DFT results

Compound & Space group & Case & Functional & Remark & Result & observed \\
\hline
NiPt & R-3m & +2.4% uniaxial strain along [0001], other dimensions held & GGA-PBEsol & - & density of states within about 0.2 eV of the Fermi level 1.510 states/eV per atom; mean Fermi velocity 3.306 10⁵ m/s; spin polarisation near the Fermi level -68.21 %; largest spin moment on one atom 0.797 μB; energy relative to the unstrained cell 9.168 meV/atom; uniaxial stress, positive in tension 9.131 GPa & unstrained Ni0.5Pt0.5 (alloy, Fm-3m): ordered moment 0.28 μB (for Ni, magnetic diffuse neutron scattering) \\
AlGa$_2$InP$_4$ & Cm, #8 & +3% shear deformation between [010] and [001] & GGA-PBEsol & - & mean distance to the nearest neighbour 2.373 Å; shortest distance from Al to its first shell of neighbours 2.340 Å; longest distance from Al to its first shell of neighbours 2.411 Å & - \\
w-aluminum nitride & - & - & GGA-PBEsol & - & shear modulus (Hill average) 119.1 GPa; Young's modulus (Hill average) 298.2 GPa; elastic constant C11 378.7 GPa; elastic constant C12 136.4 GPa; elastic constant C13 106.6 GPa & shear modulus 131 GPa (ceramic, average over several tests, plate impact tests), Young's modulus 308 GPa (hexagonal, ceramic), C11 410 GPa, C12 140 GPa, C13 101 GPa (wurtzite) \\
HfSiC$_2$ & R3m, #160 & - & HSE06@PBE & - & calculated band gap 2.03 eV & - \\
Sc$_3$GaN$_4$ & P$\bar{4}$3m, #215 & - & SevenNet-l3i5 (machine-learned potential) & - & volume 14.0 Å³ per atom & - \\
Sn2SSe & - & sheet & GGA-PBEsol & - & electron affinity 3.35 eV & - \\
SnCdO$_2$ & P4mm, #99 & - & vdW-DF-cx & doubtful: it relaxed to a cell whose proportions differ from the given one's by over 8% & volume 16.4 Å³ per atom & - \\
Mg3Sn2O5 & I4/mmm & - & revPBE & - & hole mass (harmonic mean over directions) 0.911 m_e & - \\
Ga$_3$P$_2$As & P3m1, #156 & with the lattice vectors of In$_3$P$_2$As & GFN1-xTB (tight binding) & - & elastic constant C44 24.56 GPa; Poisson's ratio (Hill average) 0.146; longitudinal speed of sound in a polycrystal 4.208 km/s; transverse speed of sound in a polycrystal 2.710 km/s; elastic Debye temperature 295.2 K & - \\
double perovskite MoZnSr$_2$O$_6$ & I4/m, #87 & - & HSE06@PBE & - & calculated band gap 4.23 eV & band gap 2.7 eV (powder, diffuse reflectance) \\
Cr$_6$Sr$_4$TeO$_{16}$ & C2, #5 & - & PBE+U & - & formation energy -2.27 eV per atom & - \\
CoPtNiAl3 & Amm2 & - & GGA-PBEsol & - & formation energy -0.73 eV per atom & - \\
Mo$_2$Se$_2$TeS & - & isolated sheet, biaxially strained in plane by +1.5% & CHGNet 0.3.0 (machine-learned potential) & - & lowest optical phonon at the zone centre (negative if imaginary) 49.84 cm⁻¹ & - \\
NiPdPtFe & Pmm2, #25 & - & EAM (force field) & without LO-TO splitting & highest zone-center phonon frequency 246 cm⁻¹ & - \\
2H-tungsten diselenide & - & uniaxially strained by -0.8% along [1$\bar{1}$00] & GFN1-xTB (tight binding) & - & lowest optical phonon at the zone centre (negative if imaginary) 23.28 cm⁻¹ & - \\
CoIrSi$_4$ & R$\bar{3}$m, #166 & - & PET-OMat-S (machine-learned potential) & - & lowest optical phonon at the zone centre (negative if imaginary) 102.2 cm⁻¹ & - \\
cubic perovskite yttrium orthoaluminate & - & pressure: 5 GPa & GGA-PBE & - & mean electron effective mass 0.45 electron masses & - \\
YVO3 & P63/mmc & - & GGA-PBE & - & net magnetic moment 0.36 μB per atom & - \\
CoZnTi2O6 & P1 & - & PBE+U & - & volume 10.6 Å³ per atom & - \\
cubic cadmium fluoride & - & with the lattice vectors of CaF$_2$ & GGA-PBEsol & - & bulk modulus 97 GPa & unstrained CdF2 (Fm-3m): bulk modulus 105.4 GPa (adiabatic) \\
Ba3Mn2Se8 & R-3m & - & GGA-PBEsol & - & volume 27.4 Å³ per atom & - \\
PdTi$_2$TaSi$_4$ & Pmmm, #47 & pressure: 5 GPa & TPSS & - & density of states within about 0.2 eV of the Fermi level 0.667 states/eV per atom & - \\
Re$_2$VAl & F$\bar{4}$3m, #216 & - & DFT-LDA & - & density of states at the Fermi level 0.955 states/eV per atom; mean Fermi velocity 3.702 10⁵ m/s & - \\
In2GaSeS3 & P3m1 & at 6 GPa & PBE+D3 & - & calculated band gap 0.00 eV & - \\